Crystal & Space group & Case & measured & Method & Remark & Result \\
\hline
HFeSe2 & Pnnm & +1.5% biaxial strain in the (100) plane & - & DFT (PBEsol) & - & average DOS within approximately ±0.2 eV of the Fermi level 0.455 states/eV per atom; spin polarization P close to the Fermi level 9.54 %; maximum local spin moment 0.689 μ_B \\
L10 NiFe & #123 & uniaxial strain ∥ [100]: +1.5%, transverse dimensions constant & unstrained Fe0.5Ni0.5 (alloy, Fm-3m): ordered moment = 2.6 μB (for Fe, neutron diffraction and magnetometry) & optB88-vdW & - & average DOS within approximately ±0.2 eV of the Fermi level 0.640 states/eV per atom; Fermi velocity averaged over the Fermi surface 4.682 10⁵ m/s; spin polarization P close to the Fermi level -46.56 %; maximum local spin moment 2.592 μ_B; elastic strain energy 2.958 meV atom⁻¹; uniaxial stress σ (positive in tension) 4.842 GPa \\
TiWSn4 & Fdd2 & +4.5% biaxial strain in the (001) plane & - & PET-MAD-S 1.6 (machine-learned potential) & - & elastic strain energy 41.13 meV atom⁻¹; direction-averaged in-plane stress σ$_{ip}$ (positive for tension) 6.446 GPa \\
Al$_5$NP$_4$ & #44 & uniaxial strain ε = +1.6% along [010] & - & DFT (PBE) & - & calculated E$_g$^dir 0.571 eV \\
ZrMo$_3$Fe$_3$Ge$_6$ & #35 & - & - & DFT (PBEsol) & not the ground state; doubtful: it includes the strain energy of another functional's geometry & formation enthalpy -0.19 eV atom⁻¹ \\
2H-SiC & P63mc & started as wurtzite & - & MEAM (force field) & - & energy relative to the R3m phase -402.7 meV atom⁻¹ \\
Co & Fm-3m & spins ferromagnetic & Co (cubic close-packed (fcc), nanocrystalline, Fm-3m): ordered moment = 1.8 μB (film, 21.6 nm, for Co, 300 K, SQUID magnetometry) & DFT (PBE) & - & total DOS at the Fermi energy 1.238 states/eV per atom; Fermi velocity averaged over the Fermi surface 3.718 10⁵ m/s; spin polarization P close to the Fermi level -73.55 %; maximum local spin moment 1.745 μ_B \\
κ-Fe$_3$AlC & - & - & a = 3.758 Å (CaTiO3 type) & DFT (PBEsol) & - & length of lattice vector a 3.713 Å; density 6.701 g/cm3; ⟨d$_{NN}$⟩ 2.010 Å; smallest first-neighbour distance of carbon 1.856 Å; longest C bond length in the first coordination shell 1.856 Å \\